L12 LuAl3, lattice parameters set to LuGa3 values | DFT (PBE) | average nearest-neighbor distance 2.983 angstrom | mean Al-site bond distance (CN = 12) 2.983 angstrom
ScNbFe4 (No. 216) | SevenNet-0 (machine-learned potential) | polycrystalline longitudinal sound velocity 5.663 km/s | vt (polycrystal) 2.682 km/s | θD from the mean sound velocity 377.0 K
Ge2C (No. 164) | PET-OMAD-S (machine-learned potential) | formation energy 1.23 eV per atom
NbSe2 (niobium diselenide), 2D slab | DFT (PBE) | average nearest-neighbor distance 2.612 angstrom | distance between the outermost atomic planes 3.341 angstrom | lattice parameter a 3.479 angstrom | mean Nb-site bond distance (CN = 6) 2.612 angstrom
2H-WSe2 (P63/mmc), -1% biaxial strain in the (0001) plane | DFT (LDA) | effective mass of electrons 0.40 m_e
LiGe3O4 (Cmmm), at 20 GPa | DFT (LDA) | atomic volume 9.8 Å3/atom
Ti5Al2C3 (R-3m) | DFT (PBE) | atomic volume 13.3 Å3/atom
BaMn2Ga2O6 (No. 121) | PBE+U | largest atomic spin magnetic moment 4.590 μ_B
hcp yttrium, +1.5% strain applied along the [11-20] axis | DFT (PBEsol) | atomic volume 31.5 Å3/atom; vs expt.: unstrained Y (P63/mmc): volume = 33.79 Å³/atom (diffraction)
BaCu3O4 (No. 65) | DFT (LDA) (remark: doubtful) | cell parameter along the c axis 3.911 angstrom; vs expt.: a = 5.54, b = 10.97, c = 3.94 Å (diffraction, on the paper's own axes)
Cs2AgGaCl6 (No. 164), +0.8% strain applied along the [0001] axis | PW91 (remark: doubtful) | hole effective mass (harmonic mean over directions) 4.664 m_e
Ba2ZrHfO6 (P4/mmm) | PET-MAD-S 1.6 (machine-learned potential) | bulk modulus B 158 GPa
NiRhCo2 (P3m1), on the lattice of RuRhCo2 | revPBE | density of states within about 0.2 eV of the Fermi energy 1.087 states/eV per atom | Fermi-surface average of vF 2.925 10⁵ m/s | spin polarization ratio near the Fermi energy -49.94 % | largest atomic spin magnetic moment 1.846 μ_B
Ta2O5 (tantalum pentoxide) (No. 139), under 2.5 GPa pressure | DFT (PBE) | atomic volume 18.5 Å3/atom; vs expt.: Ta2O5 (Pmmm) at ambient pressure: volume = 12.73 Å³/atom (diffraction)
SrP2V2O8 (R-3) | PBE+U | largest atomic spin magnetic moment 2.610 μ_B
MgPt (No. 198), under biaxial strain of -0.5% in the (001) plane | SevenNet-l3i5 (machine-learned potential) | strain energy 0.233 meV per atom | ⟨σ∥⟩ (tension positive) -0.461 GPa
MnFeCoPd (No. 99) | DFT (PBEsol) | calculated density 9.469 g/cm3 | average nearest-neighbor distance 2.485 angstrom | lattice parameter a 2.625 angstrom | cell parameter along the c axis 7.027 angstrom | mean Pd-site bond distance (CN = 12) 2.649 angstrom
ordered Hf0.25Ti0.75Si (No. 6) | DFT (PBE) | atomic volume 15.5 Å3/atom
galena (PbS) (Fm-3m), at 3 GPa | GLLB-SC | effective mass of electrons 0.18 m_e; vs expt.: PbS (Fm-3m) at ambient pressure: electron mass = 0.1 m_e
Ru2GaP (No. 4), -2% strain applied along the [001] axis | r2SCANh (remark: doubtful: the step to a band edge, which was taken from another method's bands, may not hold here) | theoretical Eg^dir 0.607 eV
ordered Zn2Ge0.5Si0.5O4 (No. 82) | DFT (PBE) (remark: doubtful: it includes the strain energy of another functional's geometry) | formation energy -1.73 eV per atom
ordered PtGe0.25Si0.75 (No. 6), under biaxial strain of +0.5% in the (010) plane | DFT (PBEsol) | maximum distance from Ge to its first-shell neighbors 2.909 angstrom | perpendicular strain ε⊥ along the (010) normal -0.605 %
WPt (No. 123), -4.5% strain applied along the [110] axis | PET-OMat-S (machine-learned potential) | atomic volume 15.5 Å3/atom
BaSiO3 (barium metasilicate) (No. 38), under biaxial strain of +2% in the (001) plane | RPBE | atomic volume 14.5 Å3/atom